DFT results

Crystal; Symmetry; Case; Method; Result; lab value
α-stannous tungstate; -; -; HSE06; calculated direct gap Eg^dir 2.15 eV; SnWO4 (β (cubic), P213): band gap = 2.7 eV (direct, approximate)
MnFe2Al3; P4/mmm; -; PBEsol; magnetic moment 0.16 μB/atom; -
Ti3CO; C2/c; (33-1)-oriented surface; r²SCAN; surface energy γ 1.74 J m⁻²; -
RbSc5S8; C2/m; -; r²SCAN; formation enthalpy -2.16 eV atom⁻¹; -
BeAlH5; P21; -; r²SCAN; cell volume per atom 8.8 Å³ per atom; -
NaCaBr3; R-3; -; diffusion Monte Carlo on cohesion (with LDA's fixed nodes, against r²SCAN); DMC correction to E_coh 0.05 eV atom⁻¹; -
ordered Hg0.25Zn0.75Te; Pmn21; -; HSE06; calculated direct gap Eg^dir 1.57 eV; -
CoTaTe2; P21/c; -; r²SCAN+rVV10; cell volume per atom 22.8 Å³ per atom; volume = 22.21 Å³/atom (298 K, diffraction)
orthorhombic perovskite scandium orthoaluminate; -; -; G0W0@r²SCAN; "calculated lowest direct G₀W₀ quasiparticle gap including SOC 7.84 eV; calculated ΔEg (direct minus fundamental, SOC-corrected G0W0) 0.15 eV"; -
TiCrC2; R-3m; -; r²SCAN; cell volume per atom 9.4 Å³ per atom; -
Ti5VC6; C2/m; (131)-oriented surface; r²SCAN; surface energy γ 1.63 J m⁻²; -
Mg2CdTe3; Cc; -; G0W0@r²SCAN, before the exciton; calculated G₀W₀ quasiparticle gap (excitonic effects neglected) 3.21 eV; -
ZrFe6Sn6; P6/mmm; (10-11)-oriented surface; r²SCAN; WF 4.39 eV; -
LaRuSi3; I4mm; -; r²SCAN; "crystal density 5.95 g/cc; energy relative to the most stable decomposition products 5 meV per atom; E_coh 5.57 eV atom⁻¹; D(EF) 0.37 per eV per atom"; -
Sc2Pd; Fd-3m; (311) surface; r²SCAN; surface energy γ 1.50 J m⁻²; -
half-Heusler MgNiBi; F-43m; -; r²SCAN; "crystal density 8.14 g/cc; energy relative to the most stable decomposition products -22 meV per atom; E_coh 3.09 eV atom⁻¹; D(EF) 0.48 per eV per atom"; -